First-principles data

HSE run on CsRbOsO4 [No. 82] finished: heat of formation = -1.28 eV atom⁻¹
GGA-PBEsol run on ordered Sr0.5Ca0.5SnO3 [No. 31] finished: calculated direct band gap = 2.319 eV
HSE run on Heusler TiRu2Si finished: calculated direct band gap = 1.260 eV
HSE run on TiNiCu2 [No. 216] (remark: without LO-TO splitting) finished: highest-frequency Γ mode without LO–TO splitting = 259 cm⁻¹
TM run on MgAg2SiS2TeSe [Cc] finished: harmonic average of the effective mass of holes over crystal directions = 0.699 m_e
GLLB-SC run on SrPbMo2O8 [No. 82], ε_[001] = -0.8%, uniaxial finished: calculated bandgap energy = 4.81 eV
r²SCANh run on Zn2HgTe3 [P1] finished: calculated bandgap energy = 0.96 eV
r²SCAN run on Ca2OS [No. 122] finished: CBM effective mass = 0.37 m_e
r²SCAN run on ordered In0.25Ga0.5Al0.25Sb [No. 111] finished: harmonic average of the effective mass of holes over crystal directions = 0.088 m_e, G_Hill = 29.77 GPa, E_VRH = 74.91 GPa, stiffness matrix element C11 = 79.46 GPa, stiffness matrix element C12 = 37.18 GPa
rigid-ion Morse (force field) run on Li2BaSiO4 [I-42m], -1% biaxial strain in the (100) plane finished: elastic strain energy = 0.948 meV/atom, mean in-plane stress σ∥ (positive = tensile) = -1.255 GPa
r²SCAN run on 3R-AgAlO2 finished: average volume per atom = 11.0 Å³/atom [experimental value: AgAlO2 (P63/mmc): volume 11.09 Å³/atom (diffraction)]
HSE run on Mo3GaC2 [No. 194] finished: bulk modulus K = 245 GPa
LDA run on Mg2MnCl6 [No. 12], magnetic ordering: ferromagnetic (remark: doubtful) finished: harmonic average of the effective mass of holes over crystal directions = 1.567 m_e
HSE run on Rh3Zn2Bi [P-3m1] finished: near-Fermi-level density of states (DOS, window half-width ≈ 0.2 eV) = 0.323 states/eV per atom
r²SCAN+rVV10 run on Fe7Sn7F34 [No. 12] (remark: not the ground state) finished: largest local spin magnetic moment μ_spin = 4.096 μB
LDA run on RbCrTeO6 [No. 149], pressurized to 15 GPa finished: largest local spin magnetic moment μ_spin = 0.868 μB